Computed values

crystal	space group	case	theory	remark	result	measured
CdZnSSe	P3m1	-	r2SCAN	-	lattice constant a 4.041 Å; lattice constant c 6.781 Å	-
H2MnO2	C2/m	neutral H vacancy, 30-atom cell	rSCAN	-	net spin moment of the cell 1 μB; largest spin moment on one atom 4.559 μB	-
Ti3Co4Al5	Pm	-	r2SCAN	-	formation energy -0.3 eV/atom	-
In<sub>2</sub>SbBi	R3m	-	HSE06	-	calculated band gap 0.0 eV	-
MgZn<sub>2</sub>S<sub>3</sub>	R3m	In<sub>Zn</sub> center (site 3 of 4), 1 in every 16 substituted	PBEsol	doubtful: it includes the strain energy of another functional's geometry	substitution energy 1.5 eV	-
alpha-Si<sub>3</sub>N<sub>4</sub>	-	S<sub>N</sub> center (site 4 of 4), 1 in every 16 substituted	mBJ	doubtful	net spin moment of the cell 1 μB	-
Mg<sub>2</sub>Zn<sub>3</sub>CdO<sub>6</sub>	Cm	-	r2SCAN	-	hole mass (harmonic mean over directions) 0.786 m_e; energy of mixing from MgZn2O3 and MgCd2O3 in the Cm structure 13.89 meV/atom	-
AlBP<sub>2</sub>(11-20)	P3m1	7.0 Å thick film	GLLB-SC	-	calculated smallest direct gap 2.150 eV	-
VSnS<sub>4</sub>	P2/m	two-dimensional structure, number of layers: 1	PBE+D3(BJ)	-	density of states within about 0.2 eV of the Fermi level 0.440 states/eV per atom; spin polarisation near the Fermi level 69.49 %; largest spin moment on one atom 0.739 μB	-
Y6TaNbO14	C2/m	-	MACE-MPA-0 (machine-learned potential)	-	elastic Debye temperature 538.2 K	-
Ti<sub>2</sub>SnGeO<sub>8</sub>	Immm	-	rigid-ion Morse (force field)	-	volume 11 Å³/atom	-
Al3Ga3As2P4	Cm	-	PBEsol	-	formation energy -0.4 eV/atom	-
MgFe2O3	I4/mmm	(001) surface, 12.9 Å film	PET-OMat-S (machine-learned potential)	-	surface energy 0.6 J/m2	-
chalcopyrite LiInTe<sub>2</sub>	-	V<sub>In</sub>[0] center, simulation box of 32 atoms	PBEsol	-	calculated widest gap near the Fermi level 1.211 eV; calculated gap between filled and empty levels 0.000 eV	undoped LiInTe2 (chalcopyrite, I-42d): band gap 1.46 eV
ordered Zr<sub>0.5</sub>Ti<sub>0.5</sub>Si(100)	Pmn2<sub>1</sub>	7.5 Å thick film	PBE	-	mean distance to the nearest neighbour 2.508 Å; distance between the film's outermost nuclei 5.761 Å; shortest distance between two atoms 2.390 Å	-
Hf3SnSe2S6	C2/m	-	PBE+D3(BJ)	-	shear modulus (Hill average) 22.63 GPa; Young's modulus (Hill average) 56.31 GPa; highest zone-centre vibration of the computed cell 323.9 cm⁻¹; energy of mixing from Sn2SeS3 and Hf2SeS3 in the P-3m1 structure 41.97 meV/atom; Poisson's ratio (Hill average) 0.244	-
rhombohedral BiI<sub>3</sub>	-	two-dimensional structure, 4 ML	PBEsol+D3(BJ)	-	electron affinity 3.8 eV	-
CoCu<sub>2</sub>	I4/mmm	-	PBE	-	lattice constant a 2.493 Å; lattice constant c 11.23 Å; density 8.849 g/cm³; mean distance to the nearest neighbour 2.493 Å; shortest distance between two atoms 2.493 Å	-
Zr2Pt2GeSi	R3m	(11-20) surface, 8.7 Å film	HSE06@PBE	doubtful: the step to a band edge, which was taken from another method's bands, may not hold here	electron affinity 3.7 eV	-
CuInSe<sub>2</sub>(11-20)	P3m1	6.1 Å thick film	PBE+D3(BJ)	-	calculated band gap 0.6 eV	bulk CuInSe2 (chalcopyrite, I-42d): band gap 1.04 eV
Nb	Im-3m	-	PBE	-	volume 18 Å³/atom	volume 18.56 Å³/atom (diffraction)
In<sub>3</sub>As<sub>2</sub>Sb	I-4m2	-	PBEsol	-	formation energy -0.1 eV/atom	-
Sr<sub>2</sub>CN<sub>2</sub>Cl<sub>2</sub>(010)	C2/m	8.5 Å thick film	HSE06@PBE	-	electron affinity 1.3 eV	-
alpha-LaC<sub>2</sub>(110)	-	5.5 Å thick film	PBE	-	surface energy 0.6 J/m2	-